According to HSEsol, SeS [P1] (+3% biaxial strain in the (010) plane) has a computed minimum vertical band gap of 2.532 eV. At the r2SCAN level, Ag1 B1 Se2 [C2/c] shows a m_e* of 0.60 m₀. According to optB88-vdW, Cd2HfSnO6 [R3] (+3% biaxial strain in the (0001) plane) has a computed minimum vertical band gap of 1.756 eV. At the r2SCAN level, Hf1 Nb1 Pd1 Ti1 [P4mm] shows an average volume per atom of 17.6 Å³/atom. According to PBEsol, Ru3 V2 [I4/mmm] has an average volume per atom of 13.3 Å³/atom. According to PET-OMat-S (machine-learned potential), Cu1 In1 Mg1 S4 Zn1 [I-4] has a bulk modulus B_0 of 64 GPa. According to HSE06, Mg2 Mo1 O8 Sc2 W1 [C2/m] (pressure: 10 GPa) (remark: not the ground state) has a lattice constant a of 10.41 Å, a lattice parameter b of 6.223 Å, a lattice constant c of 5.676 Å, a crystal density of 5.869 g/cm³, an average nearest-neighbour interatomic distance of 1.969 Å and a minimum distance from Mg to its nearest neighbors of 1.916 Å. According to r2SCAN, Nb2Co2GaBi [I-42d] (remark: doubtful) has a reciprocal of the direction-averaged inverse hole effective mass of 0.805 m₀. According to DD-RSH-CAM, zinc-blende MgSe [F-43m] (+2.4% biaxial strain in the (111) plane) has a computed minimum vertical band gap of 3.959 eV. Experiment gives unstrained MgSe (zincblende, F-43m) a band gap of 4.0 eV. According to HSE03, MnFe2Ni [R-3m] has a net magnetic moment μ of 2.72 μ_B/atom. According to PBEsol+SOC, spinel Ni2GeO4 (pressure: 16 GPa) has a net magnetic moment μ of 0.57 μ_B/atom. At the HSE06 level, rock-salt CdO ((001) biaxial strain, ε = +1.2%) shows an average volume per atom of 13.2 Å³/atom. In the lab, unstrained CdO (Fm-3m) shows a volume of 12.94 Å³/atom (diffraction). According to PBEsol, K2 Li1 P1 [R3m] (remark: doubtful) has a reciprocal of the direction-averaged inverse hole effective mass of 0.340 m₀. According to mTASK, S2 Sc2 Se1 [Immm] has a computed bandgap energy of 2.47 eV. At the DD-r2SCANH level, Cd1 F3 In1 [Pm-3m] (at the lattice parameters of InZnF3) shows a computed minimum vertical band gap of 5.043 eV. According to GFN1-xTB (tight binding), Al2 As3 Ga2 P1 [Fmm2] ((001) biaxial strain, ε = +0.75%) has a strain-induced change in total energy of 0.695 meV per atom and an average of the two in-plane principal stresses (tension taken as positive) of 0.648 GPa. According to HSEsol, Fe1 Mn1 Zn4 [P4/mmm] (remark: doubtful) has a lowest ω_opt(Γ) (< 0 if imaginary) of 85.42 cm^-1. At the r2SCAN level, Pb6STe5 [P-3m1] shows an average volume per atom of 33.4 Å³/atom. According to SevenNet-0+D3(BJ) (machine-learned potential), Br2 Cl4 Cs2 Th1 [C2/m] has a formation energy from the elements of -2.28 eV per atom. According to PBEsol, Cu3 Mo1 [Pm-3m] (remark: not the ground state) has a formation energy from the elements of 0.50 eV per atom. At the r2SCAN+SOC level, Cd1 Cu1 Mg1 [P4/nmm] (at the lattice parameters of MgAgCu) shows a computed bandgap energy of 0.00 eV. At the TASK level, Be1 Mg3 Te4 [P-43m] shows a computed bandgap energy of 3.92 eV. At the r2SCAN level, Sr3AlO4F [I4/mcm] shows a lowest ω_opt(Γ) (< 0 if imaginary) of 74.57 cm^-1, an average ε_∞ of 3.193, a directionally averaged long-wavelength refractive index of 1.787 and a birefringence (n_e − n_o) of -0.007. According to PBEsol, Bi1 Ni1 Sc2 [Amm2] (remark: without LO-TO splitting) has a highest optical phonon frequency at Γ of 224 cm^-1.